Calculated properties

At the optB86b-vdW level, Bi2MnTe4 (R-3m) (remark: without LO-TO splitting) shows a top optical phonon of 147 cm-1.
According to r²SCAN0, wolframite-type MgO4W (P2/c) (remark: without LO-TO splitting) has a top optical phonon of 963 cm-1. In experiments on it, the highest zone-centre phonon is 916.8 cm⁻¹ (wolframite, single crystal, Raman scattering).
According to MS2, diamond cubic Si (Fd-3m) (remark: without LO-TO splitting) has a top optical phonon of 536 cm-1. As measured, it has a highest zone-centre phonon of 520 cm⁻¹ (Raman scattering).
At the PBE level, rock-salt CaO (Fm-3m) (remark: without LO-TO splitting) shows a top optical phonon of 255 cm-1. As measured, it has a highest zone-centre phonon of 311 cm⁻¹.
According to r²SCAN, harmonic, monoclinic Cu2S3Sn (remark: without LO-TO splitting) has a top optical phonon of 354 cm-1.
According to LAK, 2H-Se2W (P6_3/mmc) (remark: without LO-TO splitting) has a top optical phonon of 305 cm-1. Experimentally, it has a highest zone-centre phonon of 310 cm⁻¹ (resonant Raman scattering).
At the PET-OMat, harmonic, on a structure that the potential relaxed and DFT didn't level, CaF2 (Fm-3m) (remark: without LO-TO splitting) shows a top optical phonon of 306 cm-1. When it is measured, the highest zone-centre phonon is 320 cm⁻¹ (fluorite, Raman spectroscopy).
At the PET-OMAD, harmonic, on a structure that the potential relaxed and DFT didn't level, delafossite CuGaO2 (remark: without LO-TO splitting) shows a top optical phonon of 696 cm-1. As measured, CuGaO2 (R-3m) has a highest zone-centre phonon of 729 cm⁻¹ (rhombohedral delafossite, Raman spectroscopy).
According to vdW-DF2, zinc-blende GaP (F-43m) (remark: without LO-TO splitting) has a top optical phonon of 320 cm-1. As measured, it has a highest zone-centre phonon of 366 cm⁻¹ (300 K, infrared reflectivity).
According to r²SCAN+D3, Na2O7Ti3 (P2_1/m) (remark: without LO-TO splitting) has a top optical phonon of 920 cm-1.
According to PBE+D3, ilmenite MgO3Ti (remark: without LO-TO splitting) has a top optical phonon of 705 cm-1. In the lab, it shows a highest zone-centre phonon of 714 cm⁻¹ (powder, 293 K, Raman spectroscopy).
According to RPBE, K3GdF6 (P21/c) (remark: without LO-TO splitting) has a top optical phonon of 418 cm-1.
At the HSEsol level, rock-salt ClK (remark: without LO-TO splitting) shows a top optical phonon of 141 cm-1. Experimentally, ClK (Fm-3m) has a highest zone-centre phonon of 145.4 cm⁻¹.
According to PBE0, Cs2SO4 (Pnma) (remark: without LO-TO splitting) has a top optical phonon of 1163 cm-1.
According to revPBE, Cu3N (Pm-3m) (remark: without LO-TO splitting) has a top optical phonon of 604 cm-1. Experimentally, Cu3N (cubic anti-ReO3, Pm-3m) has a highest zone-centre phonon of 629.1 cm⁻¹ (film, FTIR reflectivity and transmissivity).
At the r²SCAN+U level, spinel CdCr2O4 (Fd-3m) (remark: without LO-TO splitting) shows a top optical phonon of 692 cm-1. Experiment gives it a highest zone-centre phonon of 647 cm⁻¹ (cubic spinel, single crystal, 290 K, Raman scattering).